Computed values

Cd5SSeTe3 in Cm, monoclinic, (001) biaxial strain, ε = +1.5%; hybrid DFT (HSE06); calculated bandgap: 1.25 eV
α-tetrathiafulvalene (C6H4S4) in P21/c, monoclinic, +1.5% (001) biaxial strain, out-of-plane dimension fixed; r²SCAN+D4; calculated bandgap: 1.51 eV
Co2AlSi2 in P-3m1, trigonal; MS-B86bl; calculated bandgap: 0.00 eV
Hg4ZnSeTe4 in R3m; mBEEF; calculated bandgap: 0.00 eV
SnZn5Te6 in P3m1, trigonal; HSE06@PBE; calculated bandgap: 0.99 eV
TeO2 in P-421m; HSE06+D3(BJ); calculated bandgap: 3.88 eV; vs experiment: TeO2 (amorphous): optical gap 3.44 eV
In5GaP4Sb2 in Pmm2, orthorhombic; M06-HF; calculated bandgap: 5.05 eV
Ti3Pd13 in P-6m2, hexagonal, at the lattice parameters of Ti3Ni13; PBEsol+DMFT; calculated bandgap: 0.00 eV
ErRu2GaC in Cmcm, orthorhombic; HSE12s; calculated bandgap: 0.00 eV
Cu2MnSiSe4 in I-42m, tetragonal; hybrid DFT (HSE06); calculated bandgap: 1.71 eV
C8O4Se2 in Pca21; rVV10; calculated bandgap: 1.34 eV
Al4CO4 in Cmc21; hybrid DFT (HSE06); calculated bandgap: 5.22 eV
HfTe5 in Cmcm, orthorhombic, under uniaxial strain of -4.5% in the [100] direction, other dimensions fixed; r²SCAN+D3(BJ); calculated bandgap: 0.00 eV; vs experiment: unstrained HfTe5 (Cmcm): band gap 0.03 eV (single crystal, 185 K, ARPES)
MgTi3C in Pm-3m, cubic, at the lattice parameters of MgZr3C; hybrid DFT (HSE06); calculated bandgap: 0.00 eV
A7 P in R-3m; HSE12s; calculated bandgap: 0.00 eV; vs experiment: P (black phosphorus, Cmce): band gap 0.3 eV (bulk)
LiCo2SbSe4 in I-42m; hybrid DFT (HSE06); calculated bandgap: 0.00 eV
W4ReMo3Sn4 in Amm2; hybrid DFT (HSE06); calculated bandgap: 0.00 eV
Sr4SO3 in P-43m, cubic; hybrid DFT (HSE06); calculated bandgap: 3.71 eV
GaAl4PAs4 in R3m, rhombohedral; DD-RSH-CAM; calculated bandgap: 2.11 eV
AgGaS2 in P3m1, -1.5% uniaxial strain along [11-20]; GW (G0W0 from HSE06); calculated bandgap: 1.83 eV; vs experiment: unstrained AgGaS2 (chalcopyrite, I-42d): band gap 2.68 eV
CsCuBr3 in I4/mmm, tetragonal, uniaxial [001] strain of +2.4%; r²SCAN0 (remark: doubtful); calculated bandgap: 1.29 eV; vs experiment: unstrained CsCuBr3 (orthorhombic, face-sharing octahedral dimers, C2221): band gap 1.8 eV (powder, 300 K, diffuse reflectance UV-Vis)
MoNbSeTe3 in P3m1, trigonal, at the lattice parameters of MoVSeTe3; hybrid DFT (HSE06); calculated bandgap: 0.00 eV
HfTi2S6 in C2/m, monoclinic, at the lattice parameters of HfZr2S6; DFT (PBEsol); calculated bandgap: 0.36 eV
Sr8SnPbO12 in R-3, rhombohedral, uniaxial [11-20] strain of -1%; hybrid DFT (HSE06); calculated bandgap: 3.77 eV